Simulation summary

monoclinic indium monoselenide by HSE06@PBE => computed band gap 1.55 eV [lab value: InSe (phase not stated): band gap 1.2 eV]
In2GaP3 (space group Imm2), +6.75% shear strain between [010] and [001] by GW (G0W0@PBE) => computed band gap 1.23 eV
orthorhombic Al1 B3 N4 (space group Pmm2), at 1 GPa by PBE+D3 => computed band gap 2.17 eV
tetragonal As1 Bi1 Rb6 (space group P4/mmm), at 4.5 GPa by HSE06+D3(BJ) => computed band gap 1.40 eV
cubic ordered VW0.5Mo0.5 (space group Fm-3m) by vdW-DF => computed band gap 0.00 eV
zinc-blende GaP (space group F-43m) by GW (G0W0@LDA) => computed band gap 2.27 eV [lab value: band gap 2.26 eV (300 K)]
P4SeS5 (space group Cm), at 0.5 GPa by PBE+D3(BJ) => computed band gap 0.00 eV
hexagonal Al2 N1 P1 (space group P-6m2) by DFT-HSE06 => computed band gap 1.28 eV
trigonal B1 In1 N2 (space group P3m1) by GW (G0W0@PBE) => computed band gap 1.47 eV
antiperovskite Ca3PbO by r2SCAN+rVV10 (remark: doubtful: the gap is so narrow that the bands may be crossed or inverted) => computed band gap 0.11 eV
trigonal ordered Cd0.5Zn0.5Te (space group P3m1) by LDA (VWN) => computed band gap 0.57 eV
hexagonal Ga1 Ti3 (space group P63/mmc), using the Ti3Sn cell parameters by DFT-r2SCAN => computed band gap 0.00 eV
trigonal As2 Mg4 O9 (space group P-3c1) by DFT-HSE06 => computed band gap 4.90 eV
tetragonal K3 Nb1 O9 Ta2 (space group P4/mmm) by DFT-PBEsol => computed band gap 1.59 eV
orthorhombic Al3 As4 B1 (space group Amm2), +3% biaxial strain parallel to (100), zero out-of-plane strain by DFT-PBE => computed band gap 0.20 eV
MgZn7Se8 (space group Pm) by HSE06@PBE => computed band gap 2.49 eV